TlFe(SeO4)2 (R-3) | hybrid DFT (HSE06) | calculated direct band gap: 3.28 eV | calculated fundamental gap including spin–orbit effects: 3.24 eV
Cs2CuScCl6 (Fm-3m) | hybrid DFT (HSE06) | calculated direct band gap: 3.81 eV | calculated fundamental gap including spin–orbit effects: 3.71 eV
LiO$_3$Ta (P$\bar{1}$, triclinic) | hybrid DFT (HSE06) | calculated direct band gap: 5.98 eV | calculated fundamental gap including spin–orbit effects: 5.90 eV | calculated direct gap E$_g$,dir with spin-orbit coupling included: 5.96 eV [measured: LiO3Ta (R3c): smallest direct gap 4.9 eV (298 K), band gap 4.7 eV]
Ba5(BO3)3Br (C2221) | hybrid DFT (HSE06) | calculated direct band gap: 5.50 eV | calculated fundamental gap including spin–orbit effects: 5.42 eV
HgP$_{15}$ (P$\bar{1}$, triclinic) | r2SCAN+rVV10 | calculated direct band gap: 0.38 eV | calculated fundamental gap including spin–orbit effects: 0.23 eV
Th2PON (P3m1) | hybrid DFT (HSE06) | calculated direct band gap: 2.18 eV | calculated fundamental gap including spin–orbit effects: 1.89 eV | calculated direct gap E$_g$,dir with spin-orbit coupling included: 2.12 eV
AlInMgSe$_4$ (I$\bar{4}$, tetragonal) | hybrid DFT (HSE06) | calculated direct band gap: 2.90 eV | calculated fundamental gap including spin–orbit effects: 2.81 eV
AuSbF6 (P-1) | hybrid DFT (HSE06) | calculated direct band gap: 3.11 eV | calculated fundamental gap including spin–orbit effects: 2.72 eV | calculated direct gap E$_g$,dir with spin-orbit coupling included: 2.87 eV
KNaWF6 (P-31c) | hybrid DFT (HSE06) | calculated direct band gap: 2.08 eV
GeO (Imm2, orthorhombic) | hybrid DFT (HSE06) | calculated direct band gap: 3.34 eV | calculated fundamental gap including spin–orbit effects: 3.16 eV
Rb2Hg(SeO3)2 (R-3m) | DFT (r2SCAN) | calculated direct band gap: 2.64 eV | calculated fundamental gap including spin–orbit effects: 2.55 eV
H$_4$NO$_2$Sb (P2$_1$/c, monoclinic) | hybrid DFT (HSE06) | calculated direct band gap: 4.27 eV | calculated fundamental gap including spin–orbit effects: 3.88 eV | calculated direct gap E$_g$,dir with spin-orbit coupling included: 4.25 eV
rhombohedral perovskite BaCeO$_3$ | hybrid DFT (HSE06) | calculated direct band gap: 4.13 eV | calculated fundamental gap including spin–orbit effects: 3.84 eV | calculated direct gap E$_g$,dir with spin-orbit coupling included: 3.84 eV [measured: BaCeO3 (Pnma): optical gap 3.1 eV (powder, onset of absorption edge, air-annealed, optical transmission); BaCeO3 (perovskite, Pnma): band gap 3.2 eV]
rhombohedral AgIn₂S₃Cl (R3̄m, No. 166) | DFT (r2SCAN) | calculated direct band gap: 1.40 eV
Ba2BiI (R-3m) | hybrid DFT (HSE06) | calculated direct band gap: 1.47 eV | calculated fundamental gap including spin–orbit effects: 0.87 eV | calculated direct gap E$_g$,dir with spin-orbit coupling included: 1.10 eV
BiIn$_2$Se$_4$ (I4/m, tetragonal) | hybrid DFT (HSE06) | calculated direct band gap: 1.73 eV | calculated fundamental gap including spin–orbit effects: 1.26 eV
Ca2CrO3(PO4) (Cm) | hybrid DFT (HSE06) | calculated direct band gap: 2.44 eV
NiO$_6$Sr$_2$Te (Fm$\bar{3}$m, cubic) | hybrid DFT (HSE06) | calculated direct band gap: 3.59 eV | calculated fundamental gap including spin–orbit effects: 3.59 eV [measured: NiO6Sr2Te (C2/m): band gap 3.97 eV (powder, diffuse reflectance)]
F$_6$ZnZr (R$\bar{3}$, rhombohedral) | hybrid DFT (HSE06) | calculated direct band gap: 8.66 eV | calculated fundamental gap including spin–orbit effects: 8.49 eV
Cl$_7$STa$_3$ (Cm, monoclinic) | hybrid DFT (HSE06) | calculated direct band gap: 1.73 eV | calculated fundamental gap including spin–orbit effects: 1.72 eV | calculated direct gap E$_g$,dir with spin-orbit coupling included: 1.74 eV
BiHSrZn (P3m1, trigonal) | hybrid DFT (HSE06) | calculated direct band gap: 1.11 eV | calculated fundamental gap including spin–orbit effects: 0.50 eV | calculated direct gap E$_g$,dir with spin-orbit coupling included: 0.50 eV
CuSScSe (C2/m, monoclinic) | hybrid DFT (HSE06) | calculated direct band gap: 1.77 eV | calculated fundamental gap including spin–orbit effects: 1.65 eV
CrKSe$_2$ (R$\bar{3}$m, rhombohedral) | hybrid DFT (HSE06) | calculated direct band gap: 2.18 eV
Br$_6$DyKPb (P$\bar{3}$1c, trigonal) | hybrid DFT (HSE06) (remark: 4f levels left out) | calculated direct band gap: 5.12 eV
C12H11Cl2HgNO3 (P-1) | hybrid DFT (HSE06) | calculated direct band gap: 3.45 eV | calculated fundamental gap including spin–orbit effects: 3.45 eV | calculated direct gap E$_g$,dir with spin-orbit coupling included: 3.45 eV
Mn$_2$O$_4$Sr$_2$Te (Pnma, orthorhombic) | DFT (r2SCAN) | calculated direct band gap: 1.25 eV | calculated fundamental gap including spin–orbit effects: 1.24 eV
Cl$_4$Y (C2/m, monoclinic) | hybrid DFT (HSE06) | calculated direct band gap: 4.55 eV | calculated fundamental gap including spin–orbit effects: 4.49 eV
C10H7BF2 (P21/c) | hybrid DFT (HSE06) | calculated direct band gap: 3.29 eV | calculated fundamental gap including spin–orbit effects: 3.29 eV
F$_4$INa (I4/mcm, tetragonal) | hybrid DFT (HSE06) | calculated direct band gap: 4.30 eV | calculated fundamental gap including spin–orbit effects: 4.17 eV | calculated direct gap E$_g$,dir with spin-orbit coupling included: 4.17 eV
BiInNi$_2$Ti$_2$ (I$\bar{4}$2d, tetragonal) | DFT (r2SCAN) | calculated direct band gap: 0.47 eV | calculated fundamental gap including spin–orbit effects: 0.46 eV
Dy$_3$FO$_{12}$Se$_4$ (P6$_3$mc, hexagonal) | DFT (r2SCAN) (remark: 4f levels left out) | calculated direct band gap: 4.37 eV
metascolecite (CaAl$_2$Si$_3$O$_{10}$·2H$_2$O) | hybrid DFT (HSE06) | calculated direct band gap: 6.78 eV | calculated fundamental gap including spin–orbit effects: 6.78 eV